{"compound": "Mg2BaSb2", "space_group": "P-3m1, no. 164", "method": "LDA", "volume [Å³/atom]": 30.6, "measured": "volume = 31.92 Å³/atom (diffraction)"}
{"compound": "NaNCO", "space_group": "R3m, no. 160", "system": "+2.4% biaxial strain in the (0001) plane", "method": "LDA", "volume [Å³/atom]": 13.5, "measured": "unstrained NaNCO (R3m): volume = 13.93 Å³/atom (diffraction)"}
{"compound": "full-Heusler Ga2IrLi", "method": "PBEsol", "volume [Å³/atom]": 13.6, "measured": "volume = 13.53 Å³/atom (diffraction)"}
{"compound": "sphalerite (zinc sulphide)", "system": "at 3 GPa", "method": "WC", "volume [Å³/atom]": 18.5, "measured": "ZnS (F-43m) at ambient pressure: volume = 19.09 Å³/atom (diffraction)"}
{"compound": "fcc aluminum", "system": "at 12 GPa", "method": "r2SCAN", "volume [Å³/atom]": 14.4, "measured": "Al (Fm-3m) at ambient pressure: volume = 16.41 Å³/atom (diffraction)"}
{"compound": "LiGaAl", "space_group": "P63/mmc", "method": "PBEsol", "volume [Å³/atom]": 16.6}
{"compound": "Ti2CuAl", "space_group": "P4/mmm", "method": "r2SCAN", "volume [Å³/atom]": 15.0}
{"compound": "D022-Ga3Ti", "method": "SevenNet-l3i5 (machine-learned potential)", "volume [Å³/atom]": 15.9, "measured": "volume = 15.75 Å³/atom (diffraction)"}
{"compound": "rock salt magnesium oxide", "system": "-1.2% biaxial strain in the (111) plane", "method": "WC", "volume [Å³/atom]": 9.2, "measured": "unstrained MgO (Fm-3m): volume = 9.34 Å³/atom (diffraction)"}
{"compound": "GaBP2", "space_group": "P-4m2, no. 115", "method": "PET-OMAD-S (machine-learned potential)", "volume [Å³/atom]": 15.4}
{"compound": "ZrPtGe", "space_group": "F-43m", "method": "PBEsol", "volume [Å³/atom]": 19.2, "measured": "ZrPtGe (Pnma): volume = 16.91 Å³/atom (295 K, diffraction)"}
{"compound": "GaInNSb", "space_group": "R3m, no. 160", "method": "vdW-DF-cx", "volume [Å³/atom]": 22.2}